We ran r2SCAN+rVV10 on Ba31Se32 [Amm2, orthorhombic] and found that its net moment is 0.00 μB per atom.
We ran r²SCAN on Sm2CdPdO6 [P2_1/c, monoclinic] (remark: 4f moments left out) and found that its net moment is 0.00 μB per atom.
When Nb6AuBi [Pmma, orthorhombic] is calculated with r²SCAN, the net moment is 0.00 μB per atom.
We ran r²SCAN on Sc3ZrRh4SbTe3 [P-43m, cubic] and found that its net moment is 0.00 μB per atom.
When CaNi15Zn24 [P-1, triclinic] is calculated with r²SCAN, the net moment is 0.00 μB per atom.
When Mg9W12(OH)2S24Cl16 [P3] is calculated with r²SCAN, the net moment is 0.00 μB per atom.
We ran r²SCAN on HfTa2V2C4As [P63/mmc] and found that its net moment is 0.00 μB per atom.
When perovskite YTiO3 [Pnma, orthorhombic] is calculated with r2SCAN+U, the net moment is 0.20 μB per atom. When it is measured, the saturation moment per atom is 0.16 μB (orthorhombic GdFeO3-type perovskite, single crystal, magnetometry).